[r2SCAN+rVV10] ThTaN₃ [Pnma]: theoretical bandgap energy = 0.95 eV
[r2SCAN+D4] YSeF [Cmcm]: theoretical bandgap energy = 1.79 eV
[DD-r2SCANH with spin-orbit coupling] Rb2PtSe2 [Immm]: theoretical bandgap energy = 2.50 eV
[DFT-r2SCAN] K₃RhAs [P4/nmm]: theoretical bandgap energy = 0.00 eV
[DFT-r2SCAN] Ta6NbAl [Pmm2]: theoretical bandgap energy = 0.00 eV
[DFT-r2SCAN] Li₃BaCu₂Si₂ [R3̄m]: theoretical bandgap energy = 0.00 eV
[r2SCAN+rVV10] ScZrTc [P4/mmm]: theoretical bandgap energy = 0.00 eV
[an optimally tuned hybrid with spin-orbit coupling] LiCuNb₂O₆ [R3]: theoretical bandgap energy = 2.68 eV
[DD-r2SCANH with spin-orbit coupling] Tl₈B₂Se₆BrCl [R3m]: theoretical bandgap energy = 2.01 eV
[DFT-HSE06] Sn₂GeBr₆ [C2/m]: theoretical bandgap energy = 2.60 eV
[DFT-r2SCAN] YNi₂Zn [Fm3̄m]: theoretical bandgap energy = 0.00 eV
[DFT-r2SCAN] LaIr₂Ge₂ [P4/nmm]: theoretical bandgap energy = 0.00 eV [measured: band gap = 0 eV (a metal, no gap)]
[DFT-HSE06] NaGeP [R3m]: theoretical bandgap energy = 0.99 eV
[DFT-HSE06] SrRuZnH₆ [R3m]: theoretical bandgap energy = 3.54 eV
[DFT-HSE06] SnCl₂F₂ [Immm]: theoretical bandgap energy = 3.33 eV
[DFT-HSE06] spinel Sn₂SiN₄: theoretical bandgap energy = 2.93 eV
[DFT-HSE06] MnZn₂As₂ [P3̄m1]: theoretical bandgap energy = 0.48 eV
[DD-r2SCANH with spin-orbit coupling] LiBiO₂ [Ibam]: theoretical bandgap energy = 3.83 eV
[DFT-r2SCAN] Na₂Al₂O(BO₃)₂ [P3̄1c]: theoretical bandgap energy = 5.03 eV
[DFT-r2SCAN] CsTaO₂F₂ [P6̄2m]: theoretical bandgap energy = 3.75 eV
[DFT-HSE06] K₂(NH₃)H₂ [Cm]: theoretical bandgap energy = 4.47 eV
[DFT-HSE06] LaIO₄ [Pc]: theoretical bandgap energy = 3.17 eV
[DFT-r2SCAN] Mo3Al2Si4 [C222]: theoretical bandgap energy = 0.00 eV
[DFT-r2SCAN] Pd₂P₃S [P1̄]: theoretical bandgap energy = 0.52 eV
[r2SCAN+rVV10] Sc₂Ta₄O₂Se₁₁ [C2/m]: theoretical bandgap energy = 0.00 eV
[DFT-HSE06] SiBrCl [P21/m]: theoretical bandgap energy = 2.68 eV
[DFT-HSE06] KSrSbO3 [R3m]: theoretical bandgap energy = 4.60 eV
[DFT-HSE06] AuVO3 [C2/m]: theoretical bandgap energy = 1.37 eV
[DFT-HSE06] K₂TaSbO₆ [P23]: theoretical bandgap energy = 4.94 eV
[DFT-r2SCAN] Ni₂RhCdN [P4/mmm]: theoretical bandgap energy = 0.00 eV
[r2SCAN+rVV10] NaPb₂Sn [P4/mmm]: theoretical bandgap energy = 0.00 eV
[r2SCANh] Tc2Pt2B [P3m1]: theoretical bandgap energy = 0.00 eV